Q: What does PBEsol+D3(BJ) give for antifluorite dipotassium telluride?
A: The volume per atom is 41 Å3/atom.
In experiments on it, the volume is 46.50 Å³/atom (diffraction).

Task: estimate the DFT (r2SCAN) result for Si2CSn (space group Fmm2, no. 42).
Answer: volume per atom 19 Å3/atom

Task: estimate the PET-OMAD-S (machine-learned potential) result for ordered Cd0.5Hg0.5S (space group P3m1, no. 156) (at a pressure of 6 GPa).
Answer: volume per atom 23 Å3/atom

Q: What does DFT (PBEsol) give for WRu2Al (space group Fm-3m, no. 225)?
A: The volume per atom is 14 Å3/atom.

Q: What does DFT (r2SCAN) give for L12 TaCo3 (space group Pm-3m) (-1% uniaxial strain along [001])?
A: The volume per atom is 12 Å3/atom.
When unstrained TaCo3 (Pm-3m) is measured, the volume is 12.36 Å³/atom (diffraction).

Q: What does PET-OMAD-S (machine-learned potential) give for K2NiF4-type distrontium titanate (at a pressure of 4 GPa)?
A: The volume per atom is 13 Å3/atom.
When Sr2TiO4 (I4/mmm) at ambient pressure is measured, the volume is 13.58 Å³/atom (diffraction).

Task: estimate the PET-OMat-S (machine-learned potential) result for TaRuRhCu (space group P4mm).
Answer: volume per atom 15 Å3/atom

Q: What does CHGNet 0.3.0 (machine-learned potential) give for AlB2-type magnesium diboride?
A: The volume per atom is 10 Å3/atom.
Measurements on MgB2 (P6/mmm) find a volume of 9.68 Å³/atom (diffraction).